First-principles data

Within r2SCAN, Ca₂LaInS₄ (space group P2/m) is found to have a V/N of 25.6 Å³/atom. Au₂HgGeS₄ (space group Pmn2₁) was studied in MACE-MPA-0+D3(BJ) (machine-learned potential), where its V/N equals 22.4 Å³/atom. Au₃Ag₄ (space group Immm) (+2.25% uniaxial strain along [100]) was studied in EAM (force field), where its V/N equals 16.9 Å³/atom. C8H6N2O2S4 (space group P-1) was studied in r²SCAN+D3(BJ), where its V/N equals 12.2 Å³/atom. When it is measured, the volume is 12.81 Å³/atom (298 K, diffraction). Within GAM, Pb₂MgSbBi (space group Cmc2₁) (remark: doubtful: it relaxed to a cell whose proportions differ from the given one's by over 8%) is found to have a V/N of 32.9 Å³/atom. Within vdW-DF3-opt2, Ca₂HfO₄ (space group I4/mmm) is found to have a V/N of 14.1 Å³/atom. Within r²SCAN+D3(BJ), C₁₀H₈BrSb₃O₂ (space group P2₁/m) is found to have a V/N of 14.0 Å³/atom. Within r²SCAN+rVV10, Fe₂Te₃O₁₂ (space group P2₁/c) (remark: not the ground state) is found to have a V/N of 14.6 Å³/atom.